Computed values

Ni3Co (P63/mmc), +1.2% biaxial strain in the (0001) plane | PBEsol | total magnetic moment per atom 0.9 μB/atom; vs experiment: unstrained Co0.25Ni0.75 (alloy, Fm-3m): saturation moment per atom = 0.89 μB
SnZrO3 (P4mm), +0.5% uniaxial strain along [110] | rSCAN | electron band mass 0.34 m_0
Rb2AgCrI6 (P-3m1) | HSE06 | E_f -1.1 eV per atom
KReF6 (Fm-3m), +3% uniaxial strain along [110] | PET-OMat-S (machine-learned potential) | energy relative to the unstrained structure 0.390 meV atom⁻¹ | uniaxial stress (tension positive) 0.174 GPa
ErP (erbium monophosphide) (Fm-3m) | PET-OMat-S (machine-learned potential) (remark: not the ground state) | volume 22 Å³/atom
PbHg2S2Se (Cmc2_1) | revTPSS | hole eff. mass (directional harmonic avg.) 1.338 m_0
A15 Nb3Si (Pm-3n), -1.2% biaxial strain in the (111) plane | PBEsol | theoretical band gap Eg 0.0 eV; vs experiment: unstrained Nb3Si (Pm-3n): band gap = 0 eV (a metal, no gap)
In2GaAlP4 (R3m), +0.8% biaxial strain in the (0001) plane | PBE0 | theoretical band gap Eg 2.3 eV; vs experiment: unstrained Al0.25Ga0.25In0.5P (alloy, F-43m): band gap = 2.25 eV (disordered alloy, at direct-indirect crossover composition)